DFT results

Q: What does HSE06 give for ordered Al0.75In0.25P [Amm2] (Imm2-ordered)?
A: The theoretical band gap is 2.11 eV.

Task: estimate the PBEsol result for KCrAs2S7 [C2] (+1.6% biaxial strain in the (001) plane).
Answer: largest spin moment on one atom 2.684 μB, energy relative to the unstrained cell 2.165 meV/atom and mean in-plane stress, positive in tension 0.932 GPa

Task: estimate the PBEsol result for Pb3CdTe4 [R-3m].
Answer: bulk modulus 48 GPa

Q: What does SCAN give for TlGaBi2 [P4/mmm]?
A: The density of states within about 0.2 eV of the Fermi level is 0.424 states/eV per atom.

Task: estimate the PBE+D3(BJ) result for ordered Al0.25Ga0.75P [P-43m] (-1.5% isotropic strain within the (001) plane).
Answer: volume 20.2 Å³ per atom

Task: estimate the LDA (VWN) result for CaMgO2 [Fd-3m].
Answer: theoretical band gap 3.84 eV

Q: What does PBEsol give for Na3Ag2 [P4/mmm] (P = 4 GPa)?
A: The change in volume is -14.55 %.

Task: estimate the EAM (force field) result for hcp Al [P63/mmc].
Answer: volume 17.0 Å³ per atom
Experiment gives Al (Fm-3m) a volume of 16.60 Å³/atom (diffraction).

Q: What does HSE03 give for WNbCrN3 [R32]?
A: The largest spin moment on one atom is 2.478 μB.

Task: estimate the AM05 result for Ga2AlPAs2 [P3m1] (remark: doubtful: it includes the strain energy of another functional's geometry).
Answer: energy of formation -0.38 eV per atom

Task: estimate the PBEsol result for Re3Fe3Pt2 [Amm2] (-3% [001] uniaxial strain).
Answer: longest distance from Pt to its first shell of neighbours 2.732 Å and mean transverse strain 0.896 %

Q: What does rev-vdW-DF2 give for ordered Ta0.5Nb0.5Te2 [P-6m2] (-1% isotropic strain within the (0001) plane)?
A: The density of states within about 0.2 eV of the Fermi level is 0.995 states/eV per atom, the energy relative to the unstrained cell is 2.089 meV/atom and the mean in-plane stress, positive in tension is -1.310 GPa.